1. Cu2Si [Fm-3m], on the lattice of Cu2Ge: r²SCAN DOS near EF (about ±0.2 eV) 0.380 states/eV per atom, mean Fermi speed 10.58 10⁵ m/s
2. CdZnAt₄ [P222₁, No. 17], +5.4% shear strain between [010] and [001]: HSEsol calculated direct band gap 2.518 eV
3. MoCdSr₂O₆ [I4/m, No. 87]: HSE12 calculated band gap 4.25 eV
4. Heusler Co₂FeGe [Fm3̄m, No. 225], +2.4% uniaxial strain along [110], other dimensions held: LAK DOS near EF (about ±0.2 eV) 0.150 states/eV per atom, spin polarisation of the electronic states near the Fermi level 98.17 %, maximum spin magnetic moment on a single atom 3.143 Bohr magnetons
5. 2H-SiC: r²SCAN (remark: without LO-TO splitting) highest optical phonon frequency at Γ 847 cm^-1; vs experiment: SiC (3C (zinc blende), F-43m): highest zone-centre phonon 797.5 cm⁻¹ (292 K, FTIR reflectance)
6. IrCrS [Cmcm, No. 63]: PBEsol+DMFT calculated band gap 0.00 eV
7. In2AlPSb2 [P1]: LDA V/N 28.6 Å³/atom
8. Zn2Mg2SeTe3 [R3m]: evGW@r²SCAN calculated band gap 3.09 eV
9. BiNi₃ [Fmmm, No. 69]: r²SCAN mass per unit volume 11.80 g/cm^3, average distance from each atom to its closest neighbor 2.666 Å, average distance from Bi to its 12 nearest neighbors 2.676 Å
10. TaNb2MoP4 [Pmm2]: OFR2 DOS near EF (about ±0.2 eV) 0.331 states/eV per atom
11. AgKCsSb [Ama2, No. 40]: LDA V/N 34.2 Å³/atom
12. Cu₄AuZr [F4̄3m, No. 216], -1.6% biaxial strain in the (111) plane: PET-MAD-S 1.6 (machine-learned potential) elastic strain energy 6.066 meV/atom, mean in-plane stress (negative in compression) -4.557 GPa
13. CaMgRa₂Se₄ [P2/m, No. 10], on the lattice of Ba2MgCaSe4: PBEsol lowest Γ-point phonon frequency excluding acoustic modes (imaginary reported as negative) 42.90 cm^-1, average ε∞ 6.347, long-wavelength index of refraction (isotropic average) 2.519
14. wurtzite ZnS, +2.4% uniaxial strain along [11-20]: PBEsol elastic strain energy 2.737 meV/atom, stress along the uniaxial loading direction (positive for tension) 2.150 GPa
15. BeHgMgS₃ [Imm2, No. 44], -4.5% biaxial strain in the (001) plane, other dimensions held: HSE06 calculated direct band gap 2.755 eV, elastic strain energy 41.25 meV/atom, mean in-plane stress (negative in compression) -7.844 GPa
16. Sn₂Ge₃S₂Te₃ [Cm, No. 8], -0.5% uniaxial strain along [100]: PBEsol lowest Γ-point phonon frequency excluding acoustic modes (imaginary reported as negative) 31.60 cm^-1